Calculated properties

1. chalcopyrite copper aluminum diselenide: hybrid DFT (HSE06) calculated least direct gap 2.30 eV, calculated band gap with spin-orbit coupling 2.26 eV [observed: band gap = 2.7 eV (chalcopyrite, direct), band gap = 2.67 eV (295 K)]
2. HgBiAs (space group Pmn2_1): r2SCAN+rVV10 bulk modulus 41 GPa
3. NaTbO2 (space group I41/amd): r2SCAN (on a learned potential's structures, which DFT didn't relax again where its forces were small, with any size correction from that potential's own relaxations) migration barrier for interstitial Cu along the easiest path 0.569 eV
4. lithium tetracyanoborate (LiBC4N4) (space group P-43m), (111) surface plane: r2SCAN+rVV10 (remark: may be polar) surface energy 0.5 J/m²
5. LiAg3In (space group P2_1/m): RPBE (remark: −0.40 eV and −0.37 eV on other faces) adsorption energy of OH by RPBE -0.19 eV
6. Sr3GaAlP4 (space group C2): hybrid DFT (HSE06) calculated least direct gap 1.92 eV, calculated band gap with spin-orbit coupling 1.92 eV
7. RbIrAs (space group P4/nmm): optB86b-vdW density 6.57 g/cm³, energy above competing phases 17 meV/atom, states at Fermi level 0.56 per eV per atom
8. BeCdGe2As4 (space group I-4): QSGW with the vertex band gap by QSGW with the vertex 1.21 eV, least direct gap by QSGW with the vertex 1.28 eV
9. TaTeCl9 (space group C2/c): hybrid DFT (HSE06) calculated least direct gap 3.77 eV, calculated band gap with spin-orbit coupling 3.68 eV
10. scandium monofluoride (ScF) (space group Fm-3m), without spin polarization: DFT (r2SCAN) density 3.92 g/cm³, cohesive energy 4.37 eV/atom, states at Fermi level 1.488 per eV per atom
11. La6CoSn2 (space group Amm2): DFT (r2SCAN) shear modulus 23 GPa, Young's modulus 59 GPa
12. AgCdInSe3 (space group Cm), (010) surface: RPBE (remark: relaxed again to a volume 10% larger than its try's) adsorption energy of H by RPBE 0.89 eV
13. Ti8W2Ir (space group C2/m), without spin polarization: DFT (r2SCAN) formation energy -0.2 eV per atom
14. (110) In2MoO6 surface (space group P4_2/mnm): DFT (r2SCAN) surface energy 0.8 J/m²
15. ZnNi2WO6 (space group R3): DFT (r2SCAN) volume 10 Å³ per atom
16. (0001) KSbTeO6 surface (space group P-31c): DFT (r2SCAN) ionization potential 5.9 eV
17. (100) Hf5N2 surface (space group C2/c): DFT (r2SCAN) work function 3.1 eV
18. Ca5P8 (space group C2/m): DFT (r2SCAN) volume 22 Å³ per atom
19. Ba3CaSn2O6 (space group P-3m1): DFT (r2SCAN) volume 19 Å³ per atom
20. MgZnSe2 (space group Pmn21), Li on Mg's site: r2SCAN+rVV10, against HSE06's band edges defect's deepest level, from the nearer band edge 0.56 eV, dopant acceptor level above the valence-band top 0.56 eV
21. Ca3Rh2Bi3 (space group Cmcm): r2SCAN+rVV10 bulk modulus 65 GPa
22. Cu2S (space group P43212): DFT (r2SCAN) shear modulus 32 GPa, Young's modulus 87 GPa
23. HfAu3 (space group Pmmn): DFT (r2SCAN) shear modulus 53 GPa, Young's modulus 144 GPa
24. Zr3Zn3N (space group Fd-3m): DFT (r2SCAN) shear modulus 87 GPa, Young's modulus 216 GPa